1. tin lead oxide Sn₃PbO₄, 2D sheet, -1.6% uniaxial strain in its plane, at right angles to a shortest lattice vector: DFT (PBEsol) calculated band gap 2.8 eV
2. L12 FeNi₃ (Pm3̄m): SevenNet-0 (machine-learned potential) volume 11 Å³/atom; vs observed: volume = 11.14 Å³/atom (diffraction)
3. delta3-molybdenum mononitride, +3% uniaxial strain along [0001]: DFT (PBEsol) lattice constant a 5.637 Å, lattice constant c 5.792 Å, density 9.165 g/cm³, mean distance to the nearest neighbour 2.143 Å, shortest distance from Mo to its first shell of neighbours 2.123 Å, longest distance from Mo to its first shell of neighbours 2.237 Å; vs observed: unstrained MoN (hexagonal): density = 9.2 g/cm³ (298 K); unstrained MoN (hexagonal, P63mc): a = 5.725, c = 5.608 Å (superstructure cell with doubled axes)
4. Ba4AlFeNb2O12 (Amm2), +1.5% uniaxial strain along [010]: DFT (PBE) lattice constant a 8.193 Å, lattice constant b 8.203 Å, lattice constant c 8.119 Å, density 6.147 g/cm³, mean distance to the nearest neighbour 2.127 Å, shortest distance from Ba to its first shell of neighbours 2.743 Å